| Compound | Space group | Case | experiment | Functional | Remark | Result |
|---|---|---|---|---|---|---|
| Au$_{2}$LiF$_{6}$ | No. 150 | - | - | r²SCAN | - | formation energy -1.4 eV/atom |
| C12H12S4 | P21/c | at 2 GPa | - | TASK | - | hole effective mass (harmonic mean over directions) 0.743 m₀ |
| SrFe2ZrO6 | P4/mmm | - | - | TPSS | - | magnetic moment 0.3 μ_B/atom |
| ordered Hg$_{0.25}$Mg$_{0.75}$S$_{0.75}$Te$_{0.25}$ | No. 160 | - | - | PET-OMat-S (machine-learned potential) | - | modulus of rigidity (Hill average) 14.44 GPa; Young's modulus (Voigt–Reuss–Hill average) 39.24 GPa; elastic stiffness coefficient c$_{11}$ 67.20 GPa; elastic stiffness coefficient c$_{12}$ 33.83 GPa; elastic stiffness coefficient c$_{13}$ 34.01 GPa; elastic stiffness coefficient c$_{33}$ 78.66 GPa |
| CoCuK$_{2}$H$_{6}$ | No. 164 | - | - | HSE | - | V/N 13 Å³/atom |
| PtFe$_{4}$ | No. 87 | uud spin arrangement | - | AM05 | - | largest atomic spin magnetic moment 2.539 μ_B; relative energy ΔE (FM start = 0) 250.3 meV per Fe atom |
| GaNa$_{2}$H$_{5}$ | No. 123 | - | - | PET-OMAD-S (machine-learned potential) | - | V/N 12 Å³/atom |
| Sn$_{3}$CdPb$_{2}$S$_{6}$ | No. 12 | - | - | GGA-PBEsol | doubtful: the gap is so narrow that the bands may be inverted | m$_{e}$* 0.15 m₀ |
| RuRhPtAl | F-43m | - | - | PET-OMat-S (machine-learned potential) | - | elastic stiffness coefficient c$_{11}$ 184.6 GPa; elastic stiffness coefficient c$_{12}$ 235.8 GPa; elastic stiffness coefficient c$_{44}$ 74.80 GPa |
| zinc silicate-V | No. 74 | (100) in-plane biaxial strain of -2.4% | unstrained Zn2SiO4 (Imma): volume 9.90 Å³/atom (diffraction) | GGA-PBEsol | - | V/N 10 Å³/atom |
| In$_{3}$MgEu$_{4}$ | No. 166 | - | - | r²SCAN | - | elastic stiffness coefficient c$_{13}$ 9.51 GPa; elastic stiffness coefficient c$_{33}$ 81.78 GPa; elastic stiffness coefficient c$_{44}$ 16.42 GPa; largest atomic spin magnetic moment 6.933 μ_B; ν$_{H}$ 0.264; v$_{L}$ (polycrystal) 2.994 km/s |
| Li2TeBr6 | R-3 | - | - | rev-vdW-DF2 | - | elastic stiffness coefficient c$_{13}$ 6.76 GPa; elastic stiffness coefficient c$_{33}$ 21.94 GPa; elastic stiffness coefficient c$_{44}$ 5.77 GPa; ν$_{H}$ 0.254 |